DFT results

Sr2Sb2O2S3 (space group C2/m, No. 12) by HSE06 hybrid DFT => theoretical E_g (direct) 1.744 eV [experimental value: Sr2Sb2O2S3 (P21/c): band gap 2.44 eV (powder, diffuse reflectance)]